Computed values

1. chalcopyrite CdSiAs2 (space group I-42d): DFT-HSE06 calculated smallest direct gap 1.32 eV, calculated band gap with SOC 1.27 eV; vs observed: band gap = 1.6 eV, band gap = 1.6 eV
2. O3-type NaCrS2: DFT-HSE06 calculated smallest direct gap 2.85 eV
3. SrBiSbO6 (space group P312): DFT-HSE06 calculated smallest direct gap 3.44 eV
4. alpha-PbO2-type GeO2: DFT-HSE06 calculated smallest direct gap 3.98 eV; vs observed: GeO2 (rutile, P42/mnm): optical gap = 5.35 eV (direct-allowed transition)
5. Ra3Se2O9 (space group P6_3/mmc): DFT-HSE06 calculated smallest direct gap 3.90 eV
6. Ga3VO7 (space group R3m): DFT-HSE06 calculated smallest direct gap 5.02 eV, calculated band gap with SOC 4.99 eV
7. Cu2ZnSiTe4 (space group I-42m): HSE06+D3 calculated smallest direct gap 1.30 eV, calculated band gap with SOC 0.95 eV, crystal density 5.95 g cm⁻³, energy above the convex hull of competing phases -7 meV per atom; vs observed: band gap = 1.47 eV (stannite, 300 K, direct), density = 5.77 g/cm³ (stannite, 300 K, X-ray)
8. KLiF2 (space group C2/c): DFT-HSE06 calculated smallest direct gap 8.80 eV
9. CaBi2S4 (space group R-3m): HSE06+D3 calculated smallest direct gap 1.71 eV, calculated band gap with SOC 0.95 eV, crystal density 5.77 g cm⁻³, energy above the convex hull of competing phases 51 meV per atom
10. TiNF (space group Pmmn): DFT-HSE06 calculated smallest direct gap 1.76 eV
11. AgHg2GaS4 (space group I-42m): DFT-HSE06 calculated smallest direct gap 1.22 eV, calculated band gap with SOC 1.22 eV
12. Mg(ClO3)2·2H2O (space group P2_1/c): DFT-HSE06 calculated smallest direct gap 7.40 eV